First-principles data

Ni
functional: AM05
elastic constant C12: 183.1 GPa
elastic constant C44: 152.5 GPa
largest spin moment on one atom: 0.600 μB
Poisson's ratio (Hill average): 0.293
longitudinal speed of sound in a polycrystal: 6.297 km/s
transverse speed of sound in a polycrystal: 3.409 km/s
experiment: C12 = 154.9 GPa (single crystal, 300 K), C44 = 124.7 GPa (cubic, single crystal, 298 K), ordered moment = 0.62 μB (for Ni, neutron scattering), Poisson's ratio = 0.312 (293 K, unmagnetised, soft), longitudinal speed of sound = 5608 m/s (293 K, unmagnetised, soft), transverse speed of sound = 2990 m/s (polycrystal, unmagnetized)

bcc Fe (space group Im$\bar{3}$m)
functional: PBE
elastic constant C12: 152.1 GPa
elastic constant C44: 97.56 GPa
largest spin moment on one atom: 2.162 μB
experiment: C12 = 136 GPa (bcc, single crystal, 298 K), C44 = 116.6 GPa (bcc, single crystal, 300 K, adiabatic), ordered moment = 2.2 μB (for Fe, polarized neutron diffraction)

Co (space group Fm-3m)
functional: PBEsol
elastic constant C12: 196.2 GPa
elastic constant C44: 163.2 GPa
largest spin moment on one atom: 1.630 μB
Poisson's ratio (Hill average): 0.295
longitudinal speed of sound in a polycrystal: 6.470 km/s
transverse speed of sound in a polycrystal: 3.489 km/s
experiment: C12 = 160 GPa (298 K), C44 = 92 GPa (298 K), Poisson's ratio = 0.337 (β (fcc), 298 K); Co (P63/mmc): longitudinal speed of sound = 5.88 km/s (293 K), transverse speed of sound = 3000 m/s; Co (cubic close-packed (fcc), nanocrystalline, Fm-3m): ordered moment = 1.8 μB (film, 21.6 nm, for Co, 300 K, SQUID magnetometry)